Mn$_5$SSe$_3$Te (R3m) by DFT (r2SCAN) (remark: not the ground state) → volume 26.4 Å³ per atom
ZrMoP (P-62m) by MACE-MPA-0 (machine-learned potential) → volume 15.9 Å³ per atom
ordered Al$_{0.25}$In$_{0.75}$Se$_2$ (Cm) by rVV10 → volume 26.2 Å³ per atom
AlB2-type ZrB2 (P6/mmm) by TM → volume 10.1 Å³ per atom; vs expt.: volume 10.18 Å³/atom (diffraction)
SrCaCdGa (F-43m) by DFT (PBEsol) → volume 27.5 Å³ per atom
Nb$_3$Ru (Fm-3m) by optB88-vdW → volume 16.7 Å³ per atom
cubic perovskite CsCaBr$_3$ (Pm-3m) by AM05 → volume 37.3 Å³ per atom
InAl$_3$AsPSb$_2$ (Cm) by DFT (LDA) → volume 25.8 Å³ per atom
Ta$_3$Li$_2$ (I4/mmm) by BEEF-vdW → volume 17.5 Å³ per atom
Nb$_2$Ni$_3$Co (R-3m), under 5 GPa pressure by DFT (PBEsol) → volume 12.2 Å³ per atom
CdZn3Se3Te (Pmm2), -1.2% uniaxial strain along [010] by hybrid DFT (HSE06) → volume 25.9 Å³ per atom
BaCdAu2Zn (F222) by hybrid DFT (HSE06) → volume 25.0 Å³ per atom